Simulation summary

formula, symmetry, system, functional, remark, θD from the mean sound velocity [K], lab value
HgZn3Te4, P3m1, -, PBEsol, -, 191.6, -
2H-SiC, "P6₃mc, no. 186", initially wurtzite, non-SCC DFTB (tight binding), -, 1146, "SiC (3C, F-43m): Debye temperature = 1200 K"
monoclinic Pb₇S₅Te₂, "C2/m, no. 12", -, PBEsol, -, 210.2, -
rhombohedral InLaSeTe, "R3m, no. 160", -, PBE, -, 181.3, -
trigonal B₆As₅N, "P31m, no. 157", -, GFN1-xTB (tight binding), -, 765.7, -
Pb2ZrTiO6, P4/mmm, -, PET-OMat-S (machine-learned potential), -, 448.6, -
MnPbS2, C2/m, -, PET-OMat-S (machine-learned potential), -, 248.8, -
orthorhombic ordered Zr₀.₅Ti₀.₅Ge, "Pmma, no. 51", -, PET-OMat-S (machine-learned potential), -, 312.6, -
monoclinic GaAlSbAs, "Cm, no. 8", -, PBEsol, -, 296.7, -
monoclinic PdPt₃Si₄, "Pm, no. 6", -, LDA, -, 355.8, -
trigonal B₂NP, "P3m1, no. 156", -, r2SCAN, -, 1255, -
RuOS, Pmn21, -, PBEsol, -, 581.7, -
rhombohedral ZnTe, "R3m, no. 160", -, PBEsol, -, 226.0, "ZnTe (F-43m): Debye temperature = 225.3 K (from elastic constants, ultrasonic elastic constants at low temperature)"
Al2PAs, P-4m2, -, PBE+D4, -, 448.3, -
Zn6SSe5, R3, -, r2SCAN, -, 288.5, -
linzhiite (FeSi₂), -, -, PBE, -, 709.8, "FeSi2 (β, Cmce): Debye temperature = 640 K"
trigonal Al₂GaSb₃, "P3m1, no. 156", -, PBEsol, -, 271.6, -
orthorhombic ordered Sn₂.₅Ge₀.₅C₂, "Imm2, no. 44", -, PET-MAD-S 1.6 (machine-learned potential), -, 392.5, -
tetragonal ZnCdMg₂O₄, "P4/mmm, no. 123", -, r2SCAN, -, 586.6, -
Sn5Ge4Si, Cm, -, GFN1-xTB (tight binding), -, 227.6, -
fcc Co, -, -, revPBE, -, 493.3, Debye temperature = 410 K (cubic)
LiPSe2, C2/m, -, PBE, -, 214.7, -
cubic NiNdO₃, -, -, PET-OMat-S (machine-learned potential), not the ground state, 523.1, -
rhombohedral MgCd₃S₃Se, "R3m, no. 160", -, PBEsol, -, 223.0, -